formula; space group; case; method; result; measured
YAu2Al2; I4/mmm; -; DFT (LDA); density of states within about 0.2 eV of the Fermi level 0.524 states/eV per atom; -
NaLaZr2O6; R3; -1.5% uniaxial strain along [1-100]; DFT-PBEsol; theoretical band gap 3.93 eV; -
Mo5Ge3; I4/mcm; -2.25% uniaxial strain along [110]; PET-OMat-S (machine-learned potential); "energy relative to the unstrained cell 7.256 meV/atom; uniaxial stress, positive in tension -6.903 GPa"; -
HfPd2Cu; Pmmn; -; DFT-r2SCAN; "density 12.37 g/cm³; mean distance to the nearest neighbour 2.716 Å; lattice constant a 4.563 Å; lattice constant b 5.556 Å; lattice constant c 4.816 Å; shortest distance from Pd to another atom 2.709 Å"; -
Ga4SbBi3; R3m; +2.25% [1-100]/[0001] shear strain; PET-OMat-S (machine-learned potential); "energy relative to the unstrained cell 0.911 meV/atom; shear stress 0.402 GPa"; -
Li2Au2SeS; C2/m; -0.5% biaxial strain parallel to (010); PET-MAD-S 1.6 (machine-learned potential); "energy relative to the unstrained cell 0.143 meV/atom; mean in-plane stress, positive in tension -0.187 GPa"; -
Mn5Fe; Cmmm; -; AM05; "density of states within about 0.2 eV of the Fermi level 1.257 states/eV per atom; spin polarisation near the Fermi level -45.17 %; largest spin moment on one atom 3.460 μB"; -
dicesium uranyl tetrachloride; C2/m; +1.5% biaxial strain parallel to (010); r2SCAN+SOC; volume 30.2 Å³ per atom; unstrained Cs2UO2Cl4 (C2/m): volume = 29.24 Å³/atom (diffraction)
BaVO2H; P4/mmm; fixed SrVO2H cell; DFT-r2SCAN; net moment 0.00 μB per atom; -
SnHfGe2; Pmc21; -; DFT-r2SCAN; "density 7.613 g/cm³; mean distance to the nearest neighbour 2.688 Å; lattice constant a 4.314 Å; lattice constant b 8.045 Å; lattice constant c 5.561 Å; mean distance from the Hf site to its 4 nearest neighbours 2.709 Å"; -
Fe2ZnGa; I4/mmm; -; DFT-r2SCAN; net moment 0.00 μB per atom; -
anti-CdI2-type tantalum hemicarbide; -; +3.38% [1-100]/[0001] shear strain; GW (G₀W₀@PBE); theoretical band gap 0.00 eV; unstrained Ta2C (P-3m1): band gap = 0 eV (a metal, no gap)